Simulation summary

## P-gold(I) bromide
DFT (LDA) results
mean electronic relative permittivity: 6.674
long-wavelength refractive index (mean over directions): 2.583

## rock-salt calcium oxide (space group Fm-3m, cubic)
DFT-r2SCAN results
mean electronic relative permittivity: 3.521
long-wavelength refractive index (mean over directions): 1.877
birefringence (extraordinary less ordinary index): 0.000
lab value: electronic permittivity 3.28 (square of refractive index), refractive index 1.837 (single crystal, at 589 nm, 298 K)

## Mo1 Se2 Te2 W1 (space group P-6m2, hexagonal), biaxial ε∥ = -2.25%, (0001) plane
PBE+D3(BJ) results
remark: doubtful
mean electronic relative permittivity: 17.31

## Br1 Cl2 Rb3 (space group P-6m2, hexagonal)
PBE+D3 results
mean electronic relative permittivity: 2.353

## tin dioxide (SnO2) (space group P42/nmc, tetragonal)
DFT-PBE results
remark: doubtful
mean electronic relative permittivity: 5.495
long-wavelength refractive index (mean over directions): 2.344
lab value: SnO2 (P42/mnm): electronic permittivity 4.05 (average over crystal directions), refractive index 2 (mean index)

## zinc-blende CdS (space group F-43m)
r2SCAN+D4 results
mean electronic relative permittivity: 5.488
long-wavelength refractive index (mean over directions): 2.343
birefringence (extraordinary less ordinary index): 0.000
lab value: electronic permittivity 5.27 (zincblende), refractive index 2.5 (hawleyite, at 589 nm); CdS (P63mc): size of the birefringence 0.018 (single crystal, at 650 nm)

## Ag1 F6 K1 Sn1 (space group F-43m, cubic)
DFT-PBEsol results
mean electronic relative permittivity: 2.366
long-wavelength refractive index (mean over directions): 1.538
birefringence (extraordinary less ordinary index): 0.000

## germanium nitride (Ge3N4) (space group I-43d, cubic)
DFT (LDA) results
mean electronic relative permittivity: 5.934

## β-silicon nitride, P63 starting geometry
RPBE+D3 results
mean electronic relative permittivity: 4.225
lab value: electronic permittivity 4

## Ba2 O6 Sc1 Ta1 (space group P4/mmm, tetragonal), at the lattice parameters of Ba2AlTaO6
DFT-PBEsol results
remark: doubtful
mean electronic relative permittivity: 5.248
long-wavelength refractive index (mean over directions): 2.291

## wurtzite gallium nitride (space group P63mc, hexagonal), +0.5% [11-20] uniaxial strain
DFT-r2SCAN results
mean electronic relative permittivity: 5.434
long-wavelength refractive index (mean over directions): 2.331
lab value: unstrained GaN (P63mc): refractive index 2.6 (near the band-gap wavelength); unstrained GaN (hexagonal, P63mc): electronic permittivity 5.35 (298 K)

## Al4 P1 Sb3 (space group P-43m, cubic), +2% [111] uniaxial strain
DFT-PBEsol results
remark: doubtful
mean electronic relative permittivity: 11.56